Y15Au16Sb (Fm-3m)
functional: r2SCAN meta-GGA
remark: with spin-orbit coupling
decomposition energy ΔEd (compound minus competing phases): 92 meV atom⁻¹

Ti2TaTl (Cmcm, orthorhombic)
functional: r2SCAN meta-GGA
density: 10.97 g/cc
decomposition energy ΔEd (compound minus competing phases): 64 meV atom⁻¹
crystal binding energy relative to isolated atoms: 4.84 eV atom⁻¹
electronic density of states at the Fermi level N(EF): 1.03 per eV per atom

scheelite-type YVO4 (I4_1/a, tetragonal), Cu at the Y position
functional: the study of a defect in HSE06 (with r²SCAN's lattice and size correction)
HSE06 acceptor ionisation energy of the defect, measured from the top of the valence band: 0.63 eV
deepest defect level from the nearest band edge (HSE06): 1.32 eV

SnGeS4 (I-4, tetragonal)
functional: r²SCAN+rVV10
net magnetic moment μ: 0.0 μB per atom

orthorhombic inverse perovskite Ca3GeO (Pnma, orthorhombic)
functional: r2SCAN meta-GGA
atomic volume: 21 Å3/atom
measured: volume 21.12 Å³/atom (diffraction)

Pd2TlTe (Pmma, orthorhombic)
functional: r²SCAN+rVV10
atomic volume: 21 Å3/atom

Li2TcF6 (P-31m)
functional: r²SCAN+rVV10
atomic volume: 10 Å3/atom

Ti3Ge(110) surface (I-4, tetragonal)
functional: DFT-LDA
E_surf: 2.0 J/m²

ZrTiMo (Imma)
functional: r2SCAN meta-GGA
enthalpy of formation: -0.1 eV atom⁻¹

GdAsTe (Pnma, orthorhombic)
functional: HSE06 hybrid DFT
theoretical band-gap energy: 0.5 eV

Ba3CaP2Br2 (Cm, monoclinic)
functional: r2SCAN meta-GGA
enthalpy of formation: -1.8 eV atom⁻¹

Mg2RhSi2(31-1) surface (C2/m, monoclinic)
functional: r2SCAN meta-GGA
E_surf: 1.2 J/m²